When orthorhombic silver gallium sulfide (space group Amm2) is calculated with PBEsol, the DOS near EF (about ±0.4 eV) is 0.215 states/eV per atom and the max. Γ phonon freq. (computed cell) is 307.3 cm⁻¹.
We ran HSE06@PBE on monoclinic SnSiO₄ (space group C2/c) and found that its calculated direct band gap is 4.434 eV.
We ran LDA on NbWSe4 (space group P-6m2) and found that its DOS near EF (about ±0.2 eV) is 0.485 states/eV per atom.
We ran MACE-MPA-0 (machine-learned potential) on rhombohedral strontium tungsten oxide Sr₃W₂O₉ (space group R-3c) and found that its V/N is 14 A^3/atom.
When a two-dimensional structure of zirconium nitride chloride (-0.75% uniaxial strain in its plane, at right angles to a shortest lattice vector) is calculated with r2SCAN (remark: without LO-TO splitting), the highest optical phonon frequency at Γ is 665 cm⁻¹.
When tetragonal indium aluminum phosphide In₂AlP₃ (space group I-4m2) is calculated with HSE06@PBE, the calculated band gap is 2.1 eV.
When cubic lithium manganese sulfide LiMn₂S₄ (space group Fd-3m) is calculated with LDA, the highest spin magnetic moment among all atomic sites is 2.279 Bohr magnetons.
We ran PBE+D3 on NaCl-type indium monotelluride (at 2 GPa) and found that its DOS near EF (about ±0.2 eV) is 0.457 states/eV per atom.
We ran SevenNet-l3i5 (machine-learned potential) on tetragonal ZrHfGe₂O₈ (space group I-4) and found that its elastic stiffness constant C44 is 67.33 GPa, its ν (Hill average) is 0.325, its polycrystalline longitudinal elastic wave velocity vl is 6.792 km/s, its vt (polycrystal) is 3.456 km/s and its Debye temperature (elastic) is 523.1 K.
We ran PBE on cubic strontium titanate (-2.4% uniaxial strain along [110]) and found that its V/N is 12 A^3/atom. As measured, unstrained SrTiO3 (Pm-3m) has a volume of 11.91 Å³/atom (diffraction).
We ran PW91 on InGaP2 (space group P3m1) (+1.6% biaxial strain in the (0001) plane, other dimensions held) and found that its calculated direct band gap is 0.257 eV. Experiment gives unstrained InGaP2 (alloy, F-43m) a band gap of 1.9 eV (295 K).
We ran PBE+U on hexagonal NiCsP₃O₉ (space group P-6c2) and found that its highest spin magnetic moment among all atomic sites is 1.850 Bohr magnetons.